Calculated properties

1. metanatrolite (Na2Al2Si3O10) (C2): r2SCAN nearest-neighbour Si–O distance 1.60 Å, nearest-neighbour Al–O distance 1.73 Å, nearest-neighbour Na–O distance 2.37 Å
2. As2PtS6Tl2 (No. 147): r2SCAN+rVV10 in-plane (ab) hole effective mass 1.4 m₀, effective mass of holes in the c direction 2.6 m₀
3. BiBr6LiMg (No. 163): r2SCAN+rVV10 V_zz at the Li nucleus -0.01 ×10²¹ V/m², asymmetry parameter of the electric field gradient at Li 0.00, magnitude of the Li quadrupole coupling constant 0.0095 MHz, max. NQR freq. (Li) 0.0047 MHz, V_zz at the Bi nucleus 2.23 ×10²¹ V/m², asymmetry parameter of the electric field gradient at Bi 0.00
4. Ge7Zr10 (No. 162): r2SCAN ⟨q_Bader⟩(Zr) 1.22 e, ⟨q_Bader⟩(Ge) -1.75 e
5. PtRh3Sb4Sr2 (No. 115): r2SCAN nearest-neighbour Rh–Sb distance 2.62 Å, nearest-neighbour Pt–Sb distance 2.68 Å, nearest-neighbour Sr–Rh distance 3.47 Å
6. Ba2Bi3 (Immm): r2SCAN+rVV10 DOS at E_F 0.45 per eV per atom
7. Mg15Sr2Zn2 (No. 166): r2SCAN electron population outside the atomic regions per formula unit 11.90
8. MoPtSi (No. 62): r2SCAN plasma energy ħω_p 2.77 eV, root mean square (RMS) electron velocity on the Fermi surface 3.24 ×10⁵ m/s, product of electrical resistivity ρ and carrier mean free path λ 21.8 ×10⁻¹⁶ Ω m², minimum plasma energy ħω_p 2.44 eV, maximum Drude plasma frequency 3.17 eV, figure of merit ρλ along the optimal transport axis 16.3 ×10⁻¹⁶ Ω m²
9. IrRuYZr (No. 99), 193Ir Mössbauer spectrum: r2SCAN iridium isomer shift referenced to metallic iridium 1.46 mm/s
10. Ni2In-type GaMnNi: r2SCAN bulk elastic modulus 139 GPa [expt.: bulk modulus = 93.7 GPa (hexagonal, low-pressure, 300 K, synchrotron powder XRD in diamond anvil cell)]
11. Dy3Na4PuS8 (No. 166): r2SCAN volume per atom 22.9 Å^3/atom
12. Sr2Ag5Zn2 (P4/mmm): r2SCAN real permittivity ε′ at 633 nm -17, imaginary permittivity ε″ at 633 nm 11
13. GeMnRu2 (No. 225): r2SCAN + SOC magnetocrystalline anisotropy K 3.24 MJ/m³, anisotropy energy E_ani 1.1 meV per magnetic atom
14. GeNiTi (No. 62): r2SCAN G 92.0 GPa, elastic modulus 234 GPa, Poisson ratio 0.27, density 7.23 g cm⁻³, bulk modulus B 171 GPa, universal anisotropy index A^U 0.18 [expt.: density = 7.11 g/cm³ (NiTiSi type, 293 K, X-ray density, X-ray diffraction)]
15. C2CrGa2Mo3 (No. 156): r2SCAN V_zz at the Cr nucleus 1.39 ×10²¹ V/m², asymmetry parameter of the electric field gradient at Cr 0.00, magnitude of the Cr quadrupole coupling constant 5.04 MHz, max. NQR freq. (Cr) 2.52 MHz
16. C4H8CdCl2N8 (No. 14): r2SCAN+rVV10 bulk-to-shear modulus ratio 2.13, P-wave velocity V_P 3.87 km s⁻¹, shear-wave speed c_s 2.08 km s⁻¹, Debye sound velocity v_D 2.33 km s⁻¹, Debye temperature T_D 309 K, amorphous limit of the lattice thermal conductivity 0.89 W/m-K
17. BiFeO6Ta (No. 102): r2SCAN+U N(E_F) with SOC 0.07 per eV per atom
18. ZrCu3 (Pmmn): r2SCAN mean imaginary part of the interband dielectric function from 800 to 2500 nm 29
19. CuLa3N (No. 127): r2SCAN+rVV10 nearest-neighbour La–N distance 2.55 Å, nearest-neighbour La–Cu distance 3.12 Å
20. In4LaZn (No. 11): r2SCAN magnitude of the Zn quadrupole coupling constant 1.83 MHz, max. NQR freq. (Zn) 0.547 MHz
21. Ag3Au2Zn4 (No. 12): r2SCAN silver 4d occupation number per atom 9.9, barycentre of the filled part of the Ag 4d band referenced to the Fermi energy -5.23 eV, gold 5d occupation number per atom 9.8, barycentre of the filled part of the Au 5d band referenced to the Fermi energy -5.04 eV, zinc 3d occupation number per atom 10, barycentre of the filled part of the Zn 3d band referenced to the Fermi energy -7.82 eV
22. Y3Co4Al4 (I-43m): r2SCAN V_zz at the Y nucleus -12.9 ×10²¹ V/m², asymmetry parameter of the electric field gradient at Y 0.03, V_zz at the Co nucleus -1.35 ×10²¹ V/m², asymmetry parameter of the electric field gradient at Co 0.04, magnitude of the Co quadrupole coupling constant 13.8 MHz, max. NQR freq. (Co) 2.95 MHz
23. CrFSe2Si (No. 123): r2SCAN plasma energy ħω_p 3.98 eV, root mean square (RMS) electron velocity on the Fermi surface 4.68 ×10⁵ m/s, product of electrical resistivity ρ and carrier mean free path λ 17.1 ×10⁻¹⁶ Ω m², minimum plasma energy ħω_p 2.67 eV, maximum Drude plasma frequency 4.49 eV, figure of merit ρλ along the optimal transport axis 14.3 ×10⁻¹⁶ Ω m²
24. CoCuF4 (No. 140): r2SCAN+U saturation magnetization 0.37 T